Computed values

crystal  symmetry  theory  r2SCAN gap without the coupling [eV]  lab value
GaCa<sub>3</sub>N<sub>3</sub>  No. 14  r²SCAN  2.78  -
TlZn3GaO6  R3m  r²SCAN  0.96  -
KLiBeF4  P63  r²SCAN  7.81  -
VCuO<sub>3</sub>  No. 8  r²SCAN  1.01  -
Sr3USc2P6  C2/m  r²SCAN  0.86  -
Cs2ThSe3  C2/m  r²SCAN  2.81  -
Tl<sub>2</sub>CaSe<sub>2</sub>O<sub>6</sub>  No. 12  r²SCAN  2.71  -
scheelite-type WPbO<sub>4</sub>  No. 88  r²SCAN  3.66  band gap 4.7 eV (thermoluminescence and photocurrent)
Sr<sub>3</sub>B<sub>2</sub>Se<sub>6</sub>  No. 15  r²SCAN  2.19  -
K2TiBr4F2  C2/m  r²SCAN  1.54  -
Ca<sub>2</sub>B<sub>2</sub>O<sub>5</sub>  No. 2  r²SCAN  5.37  -
Na2MgTeS4  Imma  r²SCAN  0.80  -
Rb2PdCl3F  Amm2  r²SCAN  1.82  -
InBiNa<sub>2</sub>S<sub>4</sub>  No. 10  r²SCAN  1.54  -
PtCaBaO<sub>3</sub>  No. 12  r²SCAN  1.12  -
POF  No. 4  r²SCAN  4.24  -